* (100)-oriented Li2Pd5In2 surface (P4/mmm): r2SCAN γ_surf 1.21 J m-2
* LiScS2 (P3m1), temperature: 300, grain: 20: r²SCAN+rVV10 lattice thermal conductivity κL in the c direction at 300 K from the phonon BTE with the r2SCAN functional 6.43 W/m-K
* In4S3 (Pnnm): r2SCAN formation enthalpy -0.59 eV per atom
* (100)-oriented Th3As4 surface (I-43d): r2SCAN γ_surf 1.21 J m-2
* ordered Cd0.5Zn0.5Sb (P2_12_12_1): r²SCAN+rVV10 net magnetic moment μ 0.00 Bohr magnetons per atom
* InGa3Al2 (P4/mmm): PBEsol shear modulus 5 GPa, Young's modulus (Y) 14 GPa
* (101)-oriented ordered PtHg0.5Cd0.5 surface (I4/mmm): r2SCAN γ_surf 1.13 J m-2
* ScW2C3 (P63/mmc): PBEsol ρ_calc 11.36 g cm⁻³, decomposition energy ΔEd (compound minus competing phases) 235 meV atom⁻¹, DOS at the Fermi level 0.42 per eV per atom
* BeSiO3 (Ibam): r2SCAN ε_elec from r2SCAN 2.53
* rock-salt MgTe, temperature: 300: r²SCAN+rVV10 lattice thermal conductivity along the most conductive direction at 300 K (BTE, r2SCAN) 5.14 W/m-K, κL (avg., isotopically pure, 300 K, r2SCAN-BTE) 5.23 W/m-K, 4-phonon to total scattering rate ratio for heat-carrying modes (phonon BTE, r2SCAN, 300 K) 22.3 %, mean free path above which phonons carry half of the heat at 300 K (Boltzmann transport, r²SCAN) 47.0 nm, r2SCAN phonon thermal conductivity in the a direction at 300 K from Boltzmann transport theory 5.14 W/m-K, b-axis lattice thermal conductivity at 300 K from the Boltzmann transport equation with r2SCAN 5.14 W/m-K
* ordered Na1.5Li14.5Cu5Al11 (I-43m): r2SCAN formation enthalpy -0.14 eV per atom
* Ba2NiUO6 (Fm-3m): r²SCAN+U K0 125 GPa
* NaMg2AlSe4 (Pmn21): r2SCAN net magnetic moment μ 0.00 Bohr magnetons per atom
* Na6CaLaTe2 (P4/nmm): r²SCAN, from the optical spectrum intraband plasma energy ħω_p 2.73 eV
* MnAlSi (P4/nmm), temperature: 300, grain: 20: Boltzmann equation in r²SCAN average κL at 300 K (BTE, r2SCAN) 37.34 W/m-K, 300 K lattice thermal conductivity (LTC) in the lowest-κ direction from r2SCAN Boltzmann transport calculations 27.24 W/m-K, lattice thermal conductivity anisotropy ratio κ_max/κ_min at 300 K (BTE, r2SCAN) 1.56, average frequency-normalised phonon linewidth at 300 K (Boltzmann transport, r2SCAN) 0.40 %, wave-like tunneling fraction of the lattice thermal conductivity at 300 K from the Boltzmann transport equation with r2SCAN 0.00 %, average lattice thermal conductivity at 300 K for a grain size of 20 nm (r2SCAN) 13.9 W/m-K
* (100)-oriented Ca3ReN3 surface (Cmcm): r2SCAN γ_surf 1.10 J m-2
* Sc6IrO12 (R-3): r²SCAN, with HSE06's ε∞ εs 24.3
* ScI3 (R-3c): r2SCAN net magnetic moment μ 0.00 Bohr magnetons per atom
* Mg7SiN6 (Ibam), (110) surface: r2SCAN γ_surf 1.60 J m-2
* MnFe3Co4 (Im-3m): r2SCAN ρ_calc 8.27 g cm⁻³, decomposition energy ΔEd (compound minus competing phases) -2 meV atom⁻¹, cohesive energy 4.74 eV per atom, DOS at the Fermi level 0.17 per eV per atom
* InGa7N8 (P3m1): HSE06 formation enthalpy -0.32 eV per atom
* HfNb2CN2 (P-3m1): r2SCAN formation enthalpy -1.25 eV per atom
* Mg2BN2Br (R-3m), temperature: 300: Boltzmann equation in PET-MAD, on a structure that the potential relaxed and DFT didn't relative weight of the Wigner coherence term in κ_lat at 300 K (BTE with an ML interatomic potential) 1.98 %, proportion of heat-carrying phonon scattering due to 4-phonon interactions at 300 K (Peierls-Boltzmann equation, machine-learning force field) 12.6 %, phonon mean free path at 50% cumulative lattice thermal conductivity at 300 K (BTE, machine-learning potential) 10.3 nm, κ_lat (a axis, 300 K, MLIP-BTE) 10.27 W/m-K, κ_lat along the b axis at 300 K from the phonon Boltzmann equation with a machine-learned potential 10.27 W/m-K, lattice thermal conductivity along [001] at 300 K obtained by solving the BTE with MLIP force constants 5.72 W/m-K
* WFe2B2 (Cmmm): r2SCAN (remark: the magnetic order is undecided) net magnetic moment μ 0.75 Bohr magnetons per atom
* KB3Se5 (Pna2_1): r2SCAN shear modulus 15 GPa, Young's modulus (Y) 37 GPa
* Pd3Zn4 (Immm), spin-orbit: if heavy: r2SCAN electrical resistivity of a square nanowire 8 nm wide at 300 K (r2SCAN, with any SOC correction) 14.7 μΩ-cm
* ordered Ba0.2Sr0.8O (C2/m): r2SCAN r2SCAN phonon thermal conductivity in the a direction at 300 K from Boltzmann transport theory 4.09 W/m-K, b-axis lattice thermal conductivity at 300 K from the Boltzmann transport equation with r2SCAN 5.00 W/m-K, lattice thermal conductivity κL in the c direction at 300 K from the phonon BTE with the r2SCAN functional 3.83 W/m-K, mean free path above which phonons carry half of the heat at 300 K (Boltzmann transport, r²SCAN) 38.9 nm, κL (avg., isotopically pure, 300 K, r2SCAN-BTE) 4.16 W/m-K, 4-phonon to total scattering rate ratio for heat-carrying modes (phonon BTE, r2SCAN, 300 K) 8.1 %
* AlAsO4 (I4_1md): r2SCAN mean atomic volume 9.0 Å^3/atom; vs expt.: AlAsO4 (P3121): volume = 13.63 Å³/atom (293 K, diffraction)
* double perovskite Ba2NiMoO6 (Fm-3m): r²SCAN+U largest local moment 1.72 μ_B, saturation magnetization 0.00 T, energy change from FM to the most stable non-FM ordering -14 meV per magnetic atom; vs expt.: ordered moment = 2.04 μB (for Ni, by neutron diffraction, on a powder)
* K2FeO3 (Pbcn): r²SCAN+U mean atomic volume 15.4 Å^3/atom
* Cu6HfTaTe7I (Cm): r²SCAN+rVV10 formation enthalpy -0.35 eV per atom
* Ra(N3)F (P4/nmm): HSE06 calculated VBM–CBM gap 5.55 eV